Formula  Space group  Case  Method  Remark  Result  experiment
Cu4 Ge1 Hf3 Si1  P-6, no. 174  -  r²SCAN-L  -  DOS within ~0.2 eV of E_F 0.319 states/eV per atom  -
SrYF5  P4/mmm  -  WC  doubtful  harmonic average of the effective mass of holes over crystal directions 3.323 m₀  -
Al5 Ru1 Sc1  P4/mmm, no. 123  -  HSE  -  softest optical mode frequency at q = 0 (negative if unstable) 172.7 1/cm  -
Al1 Sb1  Pa-3, no. 205  -  LDA  -  formation energy -0.07 eV atom⁻¹  Al1 Sb1 (F-43m): formation enthalpy -50.4 kJ/mol (298 K, tabulated standard enthalpy)
Al1 In2 Ni1 O6  R3, no. 146  -  LDA  -  net spin moment 0.10 Bohr magnetons per atom  -
Hf2In2C  R-3m  -  r²SCAN  -  formation energy -0.65 eV atom⁻¹  -
Pd2Ni3In2  C2/m  +1.5% shear strain between [100] and [010]  HSE  -  DOS within ~0.2 eV of E_F 0.390 states/eV per atom; strain energy 0.584 meV atom⁻¹; shear component of the stress tensor 0.890 GPa  -
Ca1 In2 O6 Sn1  R-3, no. 148  -  r²SCAN  -  mean atomic volume 14.4 Å3/atom  -
Fe4 Pd3 Rh1  P4/mmm, no. 123  -  PET-OMat-S (machine-learned potential)  -  formation energy -0.05 eV atom⁻¹  -
ordered Mg0.5Cd0.5Te  Amm2, no. 38  -  HSE  -  cell length a 4.656 Å; cell parameter along the b axis 9.319 Å; cell parameter along the c axis 12.99 Å; D_calc 4.618 g/cm3; ⟨d_NN⟩ 2.814 Å  -
Mo2 S3 Se3 Ta1  Cm, no. 8  -  r²SCAN+D3(BJ)  -  DOS within ~0.2 eV of E_F 0.289 states/eV per atom  -
Cd1 Pd1  Pm-3m, no. 221  at the lattice parameters of PdIn  rSCAN  -  DOS within ~0.2 eV of E_F 0.392 states/eV per atom  -
Mo2S2SeTe  P3m1  -3% biaxial strain in the (0001) plane, other dimensions held  r²SCAN+rVV10  -  electron effective mass m* 0.50 m₀  -
Cr5 Ga2 Ti1  P-4m2, no. 115  -  GGA-PBEsol  -  formation energy -0.10 eV atom⁻¹  -
Au2 Bi2 In1  P6_3/mmc, no. 194  at a pressure of 8 GPa  LAK  -  DOS within ~0.2 eV of E_F 0.307 states/eV per atom  -
ScPdSn  P-62m  +2% uniaxial strain along [0001]  r²SCAN  -  DOS within ~0.2 eV of E_F 0.336 states/eV per atom; strain energy 1.476 meV atom⁻¹; uniaxial stress σ (positive in tension) 1.030 GPa  -
Mo1 Pt1 Ti2  P4/mmm, no. 123  -  optB88-vdW  -  mean atomic volume 15.8 Å3/atom  -
YScGaN3  Imm2  -  HSE  -  calculated lowest direct bandgap 2.705 eV  -
MoO3-II  P2_1/m, no. 11  -0.5% (001) biaxial strain  r²SCAN+rVV10  -  median optical transition energy E_med 5.900 eV; strain energy 0.499 meV atom⁻¹; ⟨σ_∥⟩ (tension positive) -1.318 GPa  -
Co2 Ta1 V1  P2_1/m, no. 11  at a pressure of 8 GPa  r²SCAN  -  DOS within ~0.2 eV of E_F 0.584 states/eV per atom  -
Co4 Cu1 Pd1  P-6, no. 174  uniaxial strain ∥ [11-20]: +0.8%  r²SCAN  -  net spin moment 1.28 Bohr magnetons per atom  -
AgC5N6H3  P2_1/c, no. 14  uniaxial strain ∥ [001]: +2.4%  LDA  -  mean atomic volume 9.7 Å3/atom  unstrained AgC5N6H3 (P21/c): volume 10.72 Å³/atom (273 K, diffraction)
Pb2 S1 Sn1 Te2  P-3m1, no. 164  -  r²SCAN  -  harmonic average of the effective mass of holes over crystal directions 0.106 m₀  -
CSe2  P42/mnm  started as P42/mnm  RPA@r²SCAN  -  formation energy 0.67 eV atom⁻¹  -